First-principles data

PBE+D3(BJ) predicts that MoWS4 (space group P-6m2) (under -0.5% of biaxial strain in the (0001) plane) has a calculated maximum bandgap in the neighbourhood of the Fermi energy of 0.816 eV and a calculated electronic gap between occupied and empty levels of 0.816 eV. Measurements on unstrained MoWS4 (alloy, P63/mmc) find a band gap of 1.4 eV (photoluminescence at ambient conditions). DFT-LDA gives the Br<sub>Cl</sub> defect in beryllium chloride (BeCl<sub>2</sub>) (space group C2/c) (1 in 20) a calculated maximum bandgap in the neighbourhood of the Fermi energy of 5.924 eV and a calculated electronic gap between occupied and empty levels of 5.924 eV. GGA-PBE predicts that Sc<sub>2</sub>O<sub>2</sub>Se (space group I4/mmm) has a calculated maximum bandgap in the neighbourhood of the Fermi energy of 1.165 eV and a calculated electronic gap between occupied and empty levels of 1.165 eV. r²SCAN gives ordered Hf<sub>0.5</sub>Zr<sub>0.5</sub>O<sub>2</sub> (space group Pmn2<sub>1</sub>) a calculated maximum bandgap in the neighbourhood of the Fermi energy of 4.268 eV and a calculated electronic gap between occupied and empty levels of 4.268 eV. HSE06@PBE gives the F<sub>O</sub> defect (site 3 of 4) in LaB<sub>2</sub>O<sub>4</sub>Cl (space group P-1) (1 in 16) a calculated maximum bandgap in the neighbourhood of the Fermi energy of 3.779 eV, a calculated electronic gap between occupied and empty levels of 3.280 eV, a net spin magnetic moment per cell of 1 μB and a highest spin moment of any atom of 0.151 μB. r²SCAN predicts that Mg substituting for Cu in stannite Cu2CdSnS4 (space group I-42m) (25% Mg) has a calculated maximum bandgap in the neighbourhood of the Fermi energy of 0.651 eV and a calculated electronic gap between occupied and empty levels of 0.000 eV. Experiment gives undoped Cu2CdSnS4 (tetragonal, I-42m) a band gap of 1.4 eV. GGA-PBE gives a neutral O vacancy (site 4 of 4) in HfTiO4 (space group P21) (24-atom cell) a calculated maximum bandgap in the neighbourhood of the Fermi energy of 2.615 eV and a calculated electronic gap between occupied and empty levels of 0.043 eV. Experimentally, HfTiO4 (orthorhombic, Pbcn) has an optical gap of 3.42 eV (film, as deposited, indirect allowed transition, XPS Hf:Ti 0.48:0.52, optical absorption). GGA-PBEsol predicts that the Va<sub>O</sub><sup>0</sup> defect in aluminum arsenate (AlAsO<sub>4</sub>) (space group I-4) (30-atom cell) has a calculated maximum bandgap in the neighbourhood of the Fermi energy of 3.825 eV and a calculated electronic gap between occupied and empty levels of 3.825 eV. PBE+D3(BJ) gives a neutral Na vacancy (site 2 of 2) in β-NaS (space group P63/mmc) (32-atom cell) a calculated maximum bandgap in the neighbourhood of the Fermi energy of 1.305 eV and a calculated electronic gap between occupied and empty levels of 0.000 eV. PBE0@PBE gives the Va<sub>S</sub><sup>0</sup> defect (next to 4 Cd) in HgCd<sub>5</sub>S<sub>2</sub>Se<sub>4</sub> (space group P3m1) (36-atom cell) a calculated maximum bandgap in the neighbourhood of the Fermi energy of 1.446 eV and a calculated electronic gap between occupied and empty levels of 1.446 eV. TPSS predicts that TiSn3S4Se4 (space group Cm) has a calculated maximum bandgap in the neighbourhood of the Fermi energy of 0.218 eV and a calculated electronic gap between occupied and empty levels of 0.218 eV. HSE gives MoWSe<sub>2</sub>Te<sub>2</sub> (space group P-6m2) (remark: doubtful: the step to a band edge, which was taken from another method's bands, may not hold here) a calculated maximum bandgap in the neighbourhood of the Fermi energy of 1.248 eV and a calculated electronic gap between occupied and empty levels of 1.248 eV.